Calculated properties

Task: estimate the PBEsol+D3(BJ) result for zinc-blende ZnO.
Answer: calculated minimum direct energy gap 0.480 eV
In the lab, it shows a band gap of 3.27 eV (zinc blende).

Task: estimate the MS2 result for zinc-blende AlAs (+2% biaxial strain in the (111) plane, other dimensions held).
Answer: calculated minimum direct energy gap 2.301 eV
In experiments on unstrained AlAs (F-43m), the smallest direct gap is 3.13 eV (Γ point).

Task: estimate the r2SCAN+D3(BJ) result for 2H-SnS2 (-1% biaxial strain in the (0001) plane).
Answer: calculated minimum direct energy gap 2.258 eV
In experiments on unstrained SnS2 (CdI2 type, P-3m1), the smallest direct gap is 2.88 eV (single crystal, forbidden direct transitions, optical absorption).

Task: estimate the DFT-PBEsol result for rock-salt CsF.
Answer: calculated minimum direct energy gap 5.614 eV

Q: What does HSE06@PBE give for BN (F-43m) (+2% biaxial strain in the (111) plane, other dimensions held)?
A: The calculated minimum direct energy gap is 10.21 eV.
In experiments on BN (hexagonal (h-BN), P63/mmc), the smallest direct gap is 6.4 eV (film, 300 K, photocurrent spectroscopy).

Q: What does LAK give for CsCl-type RbBr (Pm-3m, no. 221) (on the lattice of CsBr)?
A: The calculated minimum direct energy gap is 4.485 eV.
In experiments on unstrained RbBr (NaCl structure, Fm-3m), the band gap is 7.2 eV.

Task: estimate the DFT-PBEsol result for wurtzite BP (P63mc, no. 186).
Answer: calculated minimum direct energy gap 2.684 eV
When BP (F-43m) is measured, the smallest direct gap is 4.25 eV (film, photo- and electroreflectance).

Task: estimate the GW (G0W0 from PBE) result for tetragonal CaC2.
Answer: calculated minimum direct energy gap 4.319 eV